formula; symmetry; system; theory; bulk modulus [GPa]; lab value
cubic GeSe; -; -; rev-vdW-DF2; 60; GeSe (Pnma): bulk modulus 37.9 GPa
orthorhombic Al₂Ga₂PN₃; Pmm2, #25; -; MACE-MPA-0 (machine-learned potential); 131; -
orthorhombic Be₄MgSSe₄; Imm2, #44; -; PET-MAD-S 1.6 (machine-learned potential); 72; -
orthorhombic NbTaP₂; Imm2, #44; -; PET-MAD-S 1.6 (machine-learned potential); 170; -
InS; P-6m2; on the lattice of InSe; PET-OMat-S+D3(BJ) (machine-learned potential); 14; -
rhombohedral Zr₃Si₃N₈; R3, #146; -; PET-OMat-S+D3(BJ) (machine-learned potential); 155; -
rhombohedral MgCdSSe; R3m, #160; -; MACE-MPA-0+D3(BJ) (machine-learned potential); 52; -
cubic AlLa₃; Pm3̄m, #221; -; PBEsol; 43; -
cubic CoFe; Pm3̄m, #221; on the lattice of TiCo; r2SCAN; 88; unstrained CoFe (Pm-3m): bulk modulus 188 GPa (300 K)
trigonal Au₃CsNI; P3m1, #156; -; PET-OMAD-S (machine-learned potential); 15; -
monoclinic LuLaNa₂S₄; C2/m, #12; -; MACE-MPA-0 (machine-learned potential); 38; -
ZrTiNbN3; P3m1; -; MACE-MPA-0 (machine-learned potential); 269; -
InScSe3; P63/mmc; -; PBEsol; 61; -
InGaAsP; Pmn21; -; PBEsol; 68; -
cubic GaAs; -; -; PBE; 61; bulk modulus 75.5 GPa (zincblende, 300 K)
CdHgSTe; Pmm2; -; LDA; 54; -
hexagonal WP; P6̄m2, #187; -; optB88-vdW; 232; -
Cu2AlGaO4; P-3m1; -; PBEsol; 174; -
Cd5S3Te2; R3m; -; PET-OMat-S (machine-learned potential); 44; -
hexagonal Ga₂VTaBe₂; P6̄m2, #187; -; MACE-MPA-0 (machine-learned potential); 159; -
LiGaSe2; I-42d; -; PBE; 36; -
tetragonal Al₂CuRu; P4/mmm, #123; -; PBEsol; 168; -
monoclinic Zn₂GeSiN₄; Pc, #7; -; PET-OMat-S (machine-learned potential); 176; -
monoclinic Hf₄CN₃; C2/m, #12; C2/m order with 46% unlike pairs; PET-OMAD-S (machine-learned potential); 258; -